Calculated properties

We ran PBEsol on tellurium (Pm-3m) (-0.75% equibiaxial strain in (110)) and found that its crystallographic density D_x is 6.821 g/cm^3, its average nearest-neighbour interatomic distance is 3.128 angstrom, its minimum distance from Te to its nearest neighbors is 3.128 angstrom, its first-shell Te bond distance (max.) is 3.152 angstrom and its lattice strain Δd/d_0 of the (110) planes is 0.770 %. As measured, unstrained Te (rhombic) has a density of 6.24 g/cm³ (293 K).
When Si1 Sn1 (P6_3/mmc) is calculated with SevenNet-l3i5 (machine-learned potential), the mean atomic volume is 23.1 Å^3/atom.
We ran HSE06@PBE on a sheet of Hf3S5Te and found that its ionization potential is 6.31 eV.
We ran SevenNet-l3i5 (machine-learned potential) on FeCoNi (Pmm2) and found that its bulk modulus B_0 is 153 GPa. Measurements on FeCoNi (alloy, Fm-3m) find a bulk modulus of 177 GPa (from single-crystal sound velocities).